{"formula": "IrPtGe2", "sg": "Pmc21", "xc": "r²SCAN", "shear elastic modulus [GPa]": 82.8, "Young modulus [GPa]": 215, "Poisson's ratio σ": 0.30, "mass density [g/cm³]": 13.9, "bulk modulus B [GPa]": 176, "universal elastic anisotropy index": 0.13}
{"formula": "Sc6SbTe2", "sg": "Pnma", "xc": "r²SCAN", "shear elastic modulus [GPa]": 44.6, "Young modulus [GPa]": 111, "Poisson's ratio σ": 0.25, "mass density [g/cm³]": 5.00, "bulk modulus B [GPa]": 73.1, "universal elastic anisotropy index": 0.32}
{"formula": "Zr4PtAu", "sg": "P4/mcc", "xc": "r²SCAN", "shear elastic modulus [GPa]": 24.1, "Young modulus [GPa]": 68.4, "Poisson's ratio σ": 0.42, "mass density [g/cm³]": 10.1, "bulk modulus B [GPa]": 135, "universal elastic anisotropy index": 4.8}
{"formula": "Tl3BO3", "sg": "P63/m", "xc": "r²SCAN", "shear elastic modulus [GPa]": 12.7, "Young modulus [GPa]": 32.7, "Poisson's ratio σ": 0.29, "mass density [g/cm³]": 7.94, "bulk modulus B [GPa]": 25.7, "universal elastic anisotropy index": 0.77}
{"formula": "Mg2Zn", "sg": "I4/mcm", "xc": "r²SCAN", "shear elastic modulus [GPa]": 15.3, "Young modulus [GPa]": 41.9, "Poisson's ratio σ": 0.36, "mass density [g/cm³]": 3.25, "bulk modulus B [GPa]": 51.4, "universal elastic anisotropy index": 5.2}
{"formula": "V6MoRu5", "sg": "Cmmm", "xc": "r²SCAN", "shear elastic modulus [GPa]": 114, "Young modulus [GPa]": 297, "Poisson's ratio σ": 0.30, "mass density [g/cm³]": 9.27, "bulk modulus B [GPa]": 251, "universal elastic anisotropy index": 0.05}
{"formula": "Y5Mg4In", "sg": "P4/mmm", "xc": "r²SCAN", "shear elastic modulus [GPa]": 30.3, "Young modulus [GPa]": 74.9, "Poisson's ratio σ": 0.24, "mass density [g/cm³]": 3.98, "bulk modulus B [GPa]": 47.4, "universal elastic anisotropy index": 2.1}
{"formula": "BaIrCuGa2", "sg": "P4/mmm", "xc": "r²SCAN", "shear elastic modulus [GPa]": 33.1, "Young modulus [GPa]": 87.8, "Poisson's ratio σ": 0.32, "mass density [g/cm³]": 7.77, "bulk modulus B [GPa]": 81.8, "universal elastic anisotropy index": 10}
{"formula": "K2NiCl4", "sg": "I4/mmm", "xc": "r²SCAN+U+rVV10", "shear elastic modulus [GPa]": 13.6, "Young modulus [GPa]": 35.6, "Poisson's ratio σ": 0.30, "mass density [g/cm³]": 2.64, "bulk modulus B [GPa]": 30.2, "universal elastic anisotropy index": 1.3}
{"formula": "AgBi2TeS3", "sg": "R-3m", "xc": "r²SCAN+rVV10", "shear elastic modulus [GPa]": 12.3, "Young modulus [GPa]": 34.3, "Poisson's ratio σ": 0.40, "mass density [g/cm³]": 6.53, "bulk modulus B [GPa]": 53.7, "universal elastic anisotropy index": 1.2}
{"formula": "Sc3AgAl3Si2", "sg": "P-62m", "xc": "r²SCAN", "shear elastic modulus [GPa]": 58.2, "Young modulus [GPa]": 147, "Poisson's ratio σ": 0.26, "mass density [g/cm³]": 4.01, "bulk modulus B [GPa]": 103, "universal elastic anisotropy index": 0.45}
{"formula": "Ba2Ta2O7", "sg": "Imma", "xc": "r²SCAN", "shear elastic modulus [GPa]": 88.1, "Young modulus [GPa]": 222, "Poisson's ratio σ": 0.26, "mass density [g/cm³]": 7.62, "bulk modulus B [GPa]": 155, "universal elastic anisotropy index": 0.20}
{"formula": "LaMgRhSn2", "sg": "P4/nmm", "xc": "r²SCAN", "shear elastic modulus [GPa]": 33.6, "Young modulus [GPa]": 88.0, "Poisson's ratio σ": 0.31, "mass density [g/cm³]": 6.90, "bulk modulus B [GPa]": 76.9, "universal elastic anisotropy index": 0.18}
{"formula": "Ca2Au3ZnAl4", "sg": "P-4m2", "xc": "r²SCAN", "shear elastic modulus [GPa]": 26.5, "Young modulus [GPa]": 72.1, "Poisson's ratio σ": 0.36, "mass density [g/cm³]": 7.06, "bulk modulus B [GPa]": 83.9, "universal elastic anisotropy index": 0.25}
{"formula": "NbVCo2", "sg": "P4/mmm", "xc": "r²SCAN", "shear elastic modulus [GPa]": 85.9, "Young modulus [GPa]": 225, "Poisson's ratio σ": 0.31, "mass density [g/cm³]": 8.14, "bulk modulus B [GPa]": 199, "universal elastic anisotropy index": 0.18}
{"formula": "SrPdZn", "sg": "Pnma", "xc": "r²SCAN", "shear elastic modulus [GPa]": 24.1, "Young modulus [GPa]": 63.7, "Poisson's ratio σ": 0.32, "mass density [g/cm³]": 6.46, "bulk modulus B [GPa]": 58.5, "universal elastic anisotropy index": 0.41}
{"formula": "Ca3PdAl3Si2", "sg": "P-62m", "xc": "r²SCAN", "shear elastic modulus [GPa]": 55.4, "Young modulus [GPa]": 133, "Poisson's ratio σ": 0.20, "mass density [g/cm³]": 3.35, "bulk modulus B [GPa]": 74.4, "universal elastic anisotropy index": 0.19}
{"formula": "TaIrAl", "sg": "P-62m", "xc": "r²SCAN", "shear elastic modulus [GPa]": 104, "Young modulus [GPa]": 272, "Poisson's ratio σ": 0.31, "mass density [g/cm³]": 14.3, "bulk modulus B [GPa]": 235, "universal elastic anisotropy index": 0.12}
{"formula": "CrTh2N3", "sg": "Immm", "experiment": "density = 10.623 g/cm³ (U2CrN3 type, X-ray density)", "xc": "r²SCAN", "shear elastic modulus [GPa]": 115, "Young modulus [GPa]": 290, "Poisson's ratio σ": 0.26, "mass density [g/cm³]": 10.5, "bulk modulus B [GPa]": 196, "universal elastic anisotropy index": 0.17}
{"formula": "LaYCoCu", "sg": "Amm2", "xc": "r²SCAN", "shear elastic modulus [GPa]": 20.7, "Young modulus [GPa]": 55.0, "Poisson's ratio σ": 0.33, "mass density [g/cm³]": 6.44, "bulk modulus B [GPa]": 53.6, "universal elastic anisotropy index": 0.14}
{"formula": "Zr6GeAs3P2", "sg": "C2/m", "xc": "r²SCAN", "shear elastic modulus [GPa]": 73.8, "Young modulus [GPa]": 186, "Poisson's ratio σ": 0.26, "mass density [g/cm³]": 6.35, "bulk modulus B [GPa]": 128, "universal elastic anisotropy index": 1.3}
{"formula": "MgS", "sg": "F-43m", "experiment": "MgS (Fm-3m): bulk modulus = 78.9 GPa (powder, high-pressure equation of state); MgS (NaCl type, Fm-3m): density = 2.66 g/cm³", "xc": "r²SCAN", "shear elastic modulus [GPa]": 21.2, "Young modulus [GPa]": 56.9, "Poisson's ratio σ": 0.34, "mass density [g/cm³]": 2.06, "bulk modulus B [GPa]": 59.8, "universal elastic anisotropy index": 1.4}
{"formula": "HfAgAu2", "sg": "Pmmn", "xc": "r²SCAN", "shear elastic modulus [GPa]": 47.3, "Young modulus [GPa]": 129, "Poisson's ratio σ": 0.36, "mass density [g/cm³]": 15.7, "bulk modulus B [GPa]": 154, "universal elastic anisotropy index": 0.71}
{"formula": "Zr6ZnN", "sg": "P-1", "xc": "r²SCAN", "shear elastic modulus [GPa]": 49.3, "Young modulus [GPa]": 128, "Poisson's ratio σ": 0.30, "mass density [g/cm³]": 6.59, "bulk modulus B [GPa]": 106, "universal elastic anisotropy index": 0.95}
{"formula": "NaCl-type ScBi", "xc": "r²SCAN+rVV10", "shear elastic modulus [GPa]": 37.6, "Young modulus [GPa]": 94.8, "Poisson's ratio σ": 0.26, "mass density [g/cm³]": 7.88, "bulk modulus B [GPa]": 66.1, "universal elastic anisotropy index": 1.0}
{"formula": "C2H13B11KNO", "sg": "C2/m", "xc": "r²SCAN+rVV10", "shear elastic modulus [GPa]": 7.1, "Young modulus [GPa]": 18.4, "Poisson's ratio σ": 0.30, "mass density [g/cm³]": 1.36, "bulk modulus B [GPa]": 14.6, "universal elastic anisotropy index": 2.6}
{"formula": "AgAu6Ge", "sg": "P4/mmm", "xc": "r²SCAN", "shear elastic modulus [GPa]": 7.3, "Young modulus [GPa]": 21.4, "Poisson's ratio σ": 0.47, "mass density [g/cm³]": 16.1, "bulk modulus B [GPa]": 131, "universal elastic anisotropy index": 1.3}
{"formula": "BaSrSi4O4N4", "sg": "P1", "xc": "r²SCAN", "shear elastic modulus [GPa]": 52.6, "Young modulus [GPa]": 134, "Poisson's ratio σ": 0.28, "mass density [g/cm³]": 4.05, "bulk modulus B [GPa]": 92.4, "universal elastic anisotropy index": 3.4}
{"formula": "YPt3P", "sg": "P4mm", "xc": "r²SCAN", "shear elastic modulus [GPa]": 71.8, "Young modulus [GPa]": 190, "Poisson's ratio σ": 0.33, "mass density [g/cm³]": 13.5, "bulk modulus B [GPa]": 183, "universal elastic anisotropy index": 0.20}
{"formula": "BiCuMo2O8", "sg": "P1", "xc": "r²SCAN", "shear elastic modulus [GPa]": 41.9, "Young modulus [GPa]": 108, "Poisson's ratio σ": 0.29, "mass density [g/cm³]": 6.25, "bulk modulus B [GPa]": 75.7, "universal elastic anisotropy index": 1.6}
{"formula": "Y5Mg8Cu5", "sg": "Pmma", "xc": "r²SCAN", "shear elastic modulus [GPa]": 25.1, "Young modulus [GPa]": 65.8, "Poisson's ratio σ": 0.31, "mass density [g/cm³]": 4.09, "bulk modulus B [GPa]": 57.8, "universal elastic anisotropy index": 1.3}
{"formula": "CaPdAu5", "sg": "I-4m2", "xc": "r²SCAN", "shear elastic modulus [GPa]": 29.1, "Young modulus [GPa]": 81.0, "Poisson's ratio σ": 0.39, "mass density [g/cm³]": 14.1, "bulk modulus B [GPa]": 122, "universal elastic anisotropy index": 1.1}